First-principles data

MgH<sub>2</sub>Se<sub>2</sub>O<sub>8</sub> (space group P2<sub>1</sub>/c) was studied in DFT-HSE06, where its calculated least direct gap equals 5.79 eV and its calculated band gap with spin-orbit coupling equals 5.79 eV.
In the lab, NdGaO3 (Pnma) shows a smallest direct gap of 6.29 eV (generalized ellipsometry). Within DFT-HSE06, NdGaO3 (space group Pnma) (remark: 4f levels left out) is found to have a calculated least direct gap of 5.68 eV.